First-principles data

crystal, symmetry, system, observed, method, remark, result
antiperovskite SnSr3O, "Pm-3m, no. 221", +0.8% uniaxial strain parallel to [001], -, optPBE-vdW, -, computed energy gap 0.0 eV
trigonal Hg3Se2Te, "P3m1, no. 156", using the Cd3Se2Te cell parameters, -, HSE06, -, computed energy gap 0.0 eV
LaOsSi3, I4mm, -, -, HSEsol+SOC, -, average volume per atom 18 Å³/atom
tetragonal Sb3Se2, "I4/mmm, no. 139", -, -, PET-MAD-S 1.6 (machine-learned potential), doubtful: it includes the strain energy of another functional's geometry, formation enthalpy 0.2 eV atom⁻¹
orthorhombic Ni5Ta, "Cmmm, no. 65", -, -, PBEsol, -, θD from the mean sound velocity 439.3 K
tetragonal Ag4Rb2KCsTe4, "I4mm, no. 107", -, -, r²SCAN, doubtful, ε∞ (isotropic average) 5.885; directionally averaged long-wavelength refractive index 2.426
orthorhombic Hg2Cd2MgS5, "Imm2, no. 44", -, -, PET-OMAD-S (machine-learned potential), -, formation enthalpy -0.6 eV atom⁻¹
rhombohedral WCl6, "R-3, no. 148", P = 2 GPa, -, revM11, -, computed energy gap 7.4 eV
orthorhombic In3AgNi2, "Cmmm, no. 65", -, -, r²SCAN, -, average volume per atom 19 Å³/atom
rhombohedral AlInO3, "R-3, no. 148", -, -, SCAN, -, electron effective mass m* 0.30 m0
orthorhombic Al3InP3Sb, "Pmm2, no. 25", -, -, LAK, doubtful: it includes the strain energy of another functional's geometry, formation enthalpy -0.5 eV atom⁻¹
MgScAuPt, P4mm, -, -, r²SCAN, -, ρ(300 K) 16 μΩ·cm
rhombohedral InLuC3N6, "R3c, no. 161", -, -, PET-MAD-S 1.6 (machine-learned potential), -, "speed of sound (shear waves, polycrystal) 2.545 km s⁻¹; θD from the mean sound velocity 347.1 K"
rhombohedral Tl2MgCaCl6, "R-3, no. 148", -, -, PBEsol, -, unit cell dimension a 7.276 Å; c 17.21 Å; mass density 4.330 g/cm3; ⟨dNN⟩ 2.646 Å; mean bond length at the Cl site for 2-fold coordination 2.589 Å
monoclinic Pt2VSe4Te2, "C2/m, no. 12", -, -, PBEsol+DMFT, -, largest lasting magnetic moment of any d shell in the paramagnetic regime 1.984 μB; largest instantaneous d-shell moment m_inst 2.457 μB; effective mass enhancement 3.194
tetragonal Cd2La4SrBaO10, "I422, no. 97", -, -, HISS, -, computed energy gap 5.1 eV
rhombohedral SnCaAg2Cl6, "R3, no. 146", -, -, r²SCAN, without LO-TO splitting, highest Γ-point phonon frequency 230 1/cm
triclinic IBrCl2, "P-1, no. 2", -, -, LDA, doubtful, hole conductivity effective mass (directional harmonic mean) 2.386 m0
rhombohedral CdHg3SSe3, "R3m, no. 160", -, -, r²SCAN, -, computed energy gap 0.0 eV
CaMgAu2Ga, I-4m2, -, -, HSE06, -, computed energy gap 0.0 eV
2H-WSe2, "P6_3/mmc, no. 194", -, band gap = 1.2 eV (2H), HSE06+D3(BJ), -, computed energy gap 1.5 eV
tetragonal Cu2MgB2, "I4/mmm, no. 139", -, -, PBEsol, -, D(E) averaged from about 0.2 eV below to about 0.2 eV above EF 0.359 states/eV per atom; G_VRH 65.34 GPa; Young's modulus (Voigt–Reuss–Hill average) 171.9 GPa; single-crystal elastic constant C11 208.5 GPa; single-crystal elastic constant C12 120.2 GPa; single-crystal elastic constant C13 122.1 GPa
tetragonal K2TeO4, "I4/mmm, no. 139", -, -, LDA, -, ε∞ (isotropic average) 3.531; directionally averaged long-wavelength refractive index 1.879; birefringence n∥ − n⊥ relative to the optic axis -0.152
tetragonal InAlZnTi3, "I4/mmm, no. 139", -, -, HSE06, -, average volume per atom 17 Å³/atom
MgCd2AsClI2, Pm, -, -, HSE06, -, "computed smallest direct gap 1.839 eV; G_VRH 7.10 GPa; Young's modulus (Voigt–Reuss–Hill average) 18.79 GPa; ν_VRH 0.323; speed of sound (longitudinal, polycrystalline) 2.573 km s⁻¹; speed of sound (shear waves, polycrystal) 1.316 km s⁻¹"
rhombohedral Pb5Se4Te, "R-3m, no. 166", -, -, HSE06, -, computed energy gap 0.8 eV
cubic Ti3Ge, "Pm-3m, no. 221", -, -, HISS, -, average volume per atom 16 Å³/atom
rhombohedral Zn3HgSe4, "R3m, no. 160", -, -, r²SCAN, -, formation enthalpy -0.7 eV atom⁻¹
CdAl2O4, P-42m, -, -, SevenNet-l3i5 (machine-learned potential), -, single-crystal elastic constant C44 34.80 GPa; ν_VRH 0.325
L12 Pd3Cr, "Pm-3m, no. 221", -, -, PET-OMat-S (machine-learned potential), not the ground state, average volume per atom 15 Å³/atom
rhombohedral Bi2SbS, "R-3m, no. 166", -, -, LDA, -, D(E) averaged from about 0.2 eV below to about 0.2 eV above EF 0.498 states/eV per atom; ⟨vF⟩ 10.07 10⁵ m/s
K2CdThTe2S2, P2/m, -, -, rev-vdW-DF2, doubtful: it includes the strain energy of another functional's geometry, K2CdThTe4–K2CdThS4 mixing energy (P2/m endmembers as reference) -7.212 meV per atom